With DFT-r2SCAN, we obtain for MoNiSi [Pnma] a volumetric mass density of 8.06 g/cm³, an energy relative to competing phases of 29 meV atom⁻¹, a cohesion energy of 5.47 eV/atom and an electronic DOS g(E_F) of 0.55 per eV per atom.
With DFT-HSE06, we obtain for monoclinic Pd₂CoRb₂S₄ [C2/m] a calculated energy band gap of 2.02 eV.
Calculations on BiFeO3 [P4mm] with r2SCAN+U yield an E_form of -1.52 eV/atom.
Calculations on NiAs-type FeSb [P6₃/mmc] (u: 6.8, double counting: fixed, kelvin: 600) with r2SCAN+DMFT at 600 K with U = 6.8 eV and a fixed double counting, paramagnetic yield a gap in the paramagnetic DMFT spectral function of 0.0 eV.
Calculations on MgB2C2 [Cmce] with DFT-r2SCAN yield an E_form of -0.23 eV/atom.
Calculations on monoclinic Nb₃CaO₈ [Cm] with DFT-r2SCAN (remark: the magnetic order is undecided) yield a largest atom-resolved magnetic moment of 0.29 μ_B, a magnetization of 0.07 T and an absolute DOS spin polarization at E_F of 18 %.
Calculations on quadruple perovskite Sn₄Cu₃SrO₁₂ with r2SCAN+U yield a magnetic moment of 0.15 Bohr magnetons per atom.
Calculations on a cubic ZnTcHf₂(210) slab [Fm3̄m] with DFT-r2SCAN yield an E_surf of 2.23 J/m^2.
With r2SCAN+U+rVV10, we obtain for Tutton salt K₂Cu(SeO₄)₂·6H₂O a bulk elastic modulus of 29 GPa.
With an optimally tuned hybrid (PBE-based), we obtain for orthorhombic CuY₂CsS₄ [Cmcm] an optimally tuned α_SR of 33.6 % and a quadratic spread of the Wannier function used to tune the functional of 2.55 Å².
With DFT-r2SCAN, we obtain for monoclinic Cr₃Te₂S₂ [C2/m] an E_form of -0.73 eV/atom.
With DFT-r2SCAN, we obtain for hexagonal Al₃RuZr₂ [P6₃/mmc] an E_form of -0.69 eV/atom.
Calculations on tetragonal Zn₂Pd₅Mn [I4/mmm] with DFT-r2SCAN yield a calculated energy band gap of 0.00 eV.
With r2SCANh, we obtain for tetragonal ZrPbO₄ [I4₁/a] a calculated energy band gap of 2.93 eV.
Calculations on a tetragonal Ni₃P(130) slab [I4̄] (nonmagnetic calculation) with DFT-r2SCAN yield an E_surf of 1.85 J/m^2.
Calculations on a monoclinic Cr₂MoV₈(201) slab [C2/m] with DFT-r2SCAN yield an E_surf of 2.74 J/m^2.
Calculations on rhombohedral InCdSbTe [R3m] with r2SCAN+rVV10, averaged at 300 K yield a direction-averaged hole mass of 0.37 m0.
Calculations on rhombohedral Ti₃CrS₆ [R3̄] with DFT-r2SCAN yield a largest atom-resolved magnetic moment of 3.04 μ_B, a magnetization of 0.00 T, an absolute DOS spin polarization at E_F of 0.00 % and a magnetic energy difference ΔE = E_other − E_FM (lowest-energy other order) of -48 meV per magnetic atom. In experiments on Ti3CrS6 (phase not stated), the saturation moment per atom is 0.073 μB (saturation moment, per intercalated metal atom).
Calculations on a rhombohedral Hf₄N₃(101̄4) slab [R3m] with DFT-r2SCAN yield an E_surf of 2.05 J/m^2.
Calculations on cubic Sn₂Na₂Se₃ [I2₁3] with r2SCAN+rVV10 yield an E_form of -0.80 eV/atom.
With DFT-r2SCAN, we obtain for the (100) surface of Fe3In3Sn4 [Im-3m] an E_surf of 0.77 J/m^2.
With r2SCAN+DMFT at 600 K with a fixed double counting, we obtain for CaCu5-type Ni₅Th (double counting: fixed, kelvin: 600) a magnetic-ion contribution to the states at the poorer edge of the DMFT gap (0 if there is no gap or a wide band sets it) of 0.00 %.
With DFT-r2SCAN, we obtain for the (001) surface of Fe5B3 [I4/mcm] an E_vac − E_F of 4.87 eV.
With DFT-HSE06, we obtain for tetragonal Fe₈Sr₈O₂₃ a cell volume per atom of 11.7 Å^3/atom. When it is measured, the volume is 11.79 Å³/atom (diffraction).
Calculations on BaCd2Cl6 [P-31m] with DFT-r2SCAN yield a cell volume per atom of 29.7 Å^3/atom.
With DFT-r2SCAN, we obtain for the (102) surface of NaInSn2 [P212121] an E_surf of 0.54 J/m^2.
With DFT-PBEsol, we obtain for SrCu2O2 [I41/amd] a volumetric mass density of 5.73 g/cm³ and an energy relative to competing phases of 29 meV atom⁻¹. In the lab, it shows a density of 5.54 g/cm³ (single crystal, X-ray density, X-ray diffraction).
Calculations on rock-salt BiLa with r2SCAN+rVV10 yield a magnetic moment of 0.00 Bohr magnetons per atom.
With DFT-r2SCAN, we obtain for ilmenite-type ZnGeO₃ [R3̄] a calculated dE_g/d ln V of -8.00 eV, a dE_g/dP of 41.9 meV per GPa and a calculated direct-gap volume deformation potential a_V of -8.10 eV.
Calculations on rhombohedral FeTbCl [R3̄m] with DFT-r2SCAN yield a cell volume per atom of 22.8 Å^3/atom.
Calculations on Hf2Mo2C3 [C2/m] with DFT-r2SCAN yield a modulus of rigidity of 131 GPa and an elastic modulus (E) of 328 GPa.
Calculations on triclinic Y₂SrSi₃O₁₀ [P1̄] with DFT-r2SCAN yield a modulus of rigidity of 50 GPa and an elastic modulus (E) of 129 GPa.